DFT results

| Crystal | Symmetry | Case | Theory | Remark | Result | expt. |
|---|---|---|---|---|---|---|
| ordered In0.6Ga0.4As | I-4m2 | (100) surface, d_slab = 4.3 Å | PBE | - | EA 3.97 eV | - |
| BaBiO2Cl | Cmcm | (100) surface, 8.7 Å film | PBE | - | ionization potential (IP) 4.50 eV | - |
| iridium platinum silicide IrPtSi2 | P21/m | - | r2SCAN | - | near-Fermi-level density of states (DOS, window half-width ≈ 0.2 eV) 0.120 states/eV per atom | - |
| Zr3C2N | P-31m | C-site S (site 1 of 3), 1 out of 12 | PBEsol | - | near-Fermi-level density of states (DOS, window half-width ≈ 0.4 eV) 0.345 states/eV per atom | - |
| cubic rubidium hexaiodoplatinate(IV) | - | (111) surface, d_slab = 6.4 Å | LDA | - | ionization potential (IP) 5.56 eV | - |
| VIr3 intermetallic | Pm-3m | - | PBE | - | theoretical bandgap energy 0.00 eV | - |
| scheelite hafnium germanate | - | - | HSE06@PBE | - | theoretical bandgap energy 6.24 eV | - |
| γ''-iron mononitride | - | (110) surface, d_slab = 16.2 Å | RPBE | doubtful | vacuum work function 4.50 eV | - |
| Au4PbBi intermetallic | I-4m2 | Bi-site Sn, (001)-oriented, in-plane biaxial strain of -0.8%, 1 of 4 sites doped | PET-OMat-S (machine-learned potential) | - | substitutional energy 0.06 eV | - |
| WSeTe | Cm | - | HSE06 | - | theoretical maximum gap around the Fermi energy 1.220 eV; theoretical energy gap between occupied and unoccupied states 1.220 eV | - |
| ordered Sn0.125Si0.875 | Cmm2 | neutral Si vacancy (site 2 of 5), 24-atom supercell, Sn-rich conditions | revPBE | doubtful: it includes the strain energy of another functional's geometry | ΔE_f 1.84 eV | - |
| PtNiSi | F-43m | (110) surface, 3.9 Å film | LDA | - | vacuum work function 5.32 eV | - |
| cobalt nickel silicide Co2NiSi6 | Immm | (100) surface, d_slab = 3.8 Å | PBE | - | mean nearest-neighbour (NN) spacing 2.303 angstrom; film thickness (nucleus to nucleus) 2.130 angstrom; shortest interatomic distance d_min 2.294 angstrom | - |
| RbSbF6 (rubidium hexafluoroantimonate) | R-3 | (11-20) surface, d_slab = 3.9 Å | LDA | - | theoretical bandgap energy 5.43 eV | - |
| Mg2ZnPd | Fm-3m | (110) surface, 4.6 Å film | PBE | - | vacuum work function 3.67 eV | - |
| Bi2OS2 | - | neutral O vacancy in a sheet, 20-site supercell, all Δμ = 0 relative to the elemental phases | PBE | - | ΔE_f 3.31 eV | - |
| Ni | Fm-3m | - | PBEsol | - | a-axis length 3.463 angstrom; volumetric mass density 9.387 g cm⁻³; mean nearest-neighbour (NN) spacing 2.449 angstrom; shortest interatomic distance d_min 2.449 angstrom | a = 3.524 Å (fcc), density 8.9 g/cm³ (cubic, 293 K) |
| In2O3 | C2/m | - | r²SCAN+D3(BJ) | - | theoretical E_g^dir 1.570 eV | In2O3 (cubic, Ia-3): band gap 2.8 eV |
| C15 ZrZn2 | Fd-3m | - | r2SCAN | doubtful | near-Fermi-level density of states (DOS, window half-width ≈ 0.4 eV) 0.927 states/eV per atom | - |
| Ba2FeNbO6 (barium ferroniobate) | P4/mmm | O-site F (next to 1 Nb), F doping level: 8.33% | PBE | - | a-axis length 4.024 angstrom; lattice parameter c 8.628 angstrom; mean shortest interatomic distance from the doping site 2.211 angstrom; lattice volume change on a per-atom basis 2.117 % | - |
| calcium dicarbide-I | - | (110) surface, d_slab = 10.8 Å | r2SCAN | - | mean nearest-neighbour (NN) spacing 1.696 angstrom; film thickness (nucleus to nucleus) 8.284 angstrom; shortest interatomic distance d_min 1.254 angstrom | - |
| In2TeSe | Cm | sheet, 2 layers | PBE+D3(BJ) | doubtful | EA 4.29 eV | - |
| ordered Sc0.5Al0.5N | R-3m | (10-10) surface, d_slab = 5.3 Å | RPBE | - | theoretical E_g^dir 0.557 eV | - |
| GaAlAsSb | P3m1 | (11-20) surface, 6.3 Å film | LDA | - | theoretical bandgap energy 0.49 eV | - |
| ordered GaP0.5As0.25Sb0.25 | Cm | (010) surface, d_slab = 8.0 Å | PBEsol | - | E_surf 0.67 J/m² | - |
| BaGa3Sn2 | P-3m1 | - | WC | doubtful: it includes the strain energy of another functional's geometry | ΔH_mix relative to BaSn5 (P6/mmm) and BaGa5 (P6/mmm) 7.234 meV per atom | - |
| scandium aluminum tantalum oxide ScAlTa2O8 | Imm2 | O-site P (site 1 of 4), 1 out of 24 | RPBE | - | net magnetic moment of the simulation cell (spin only) 1 μ_B; maximum local spin moment 0.547 μ_B | - |
| titanium molybdenum aluminum carbide Ti3Mo3Al2C4 | P3m1 | Mo-site W (site 3 of 3), 1 out of 12 | SevenNet-0 (machine-learned potential) | - | substitutional energy 0.07 eV | - |
| Li3InGa intermetallic | R3m | (11-20) surface, d_slab = 4.5 Å | PBEsol | - | mean nearest-neighbour (NN) spacing 2.713 angstrom; film thickness (nucleus to nucleus) 2.834 angstrom; shortest interatomic distance d_min 2.672 angstrom | - |
| FeGa3 (iron trigallide) | P42/mnm | - | PBE | - | mean atomic volume 16.1 Å^3/atom | volume 16.12 Å³/atom (diffraction) |
| lead tin iodide PbSnI6 | R3 | - | HSE06@PBE | - | theoretical bandgap energy 1.32 eV | - |
| barium cadmium antimonide BaCd2Sb2 | P-3m1 | (10-11) surface, d_slab = 11.0 Å | LDA | - | EA 3.28 eV | - |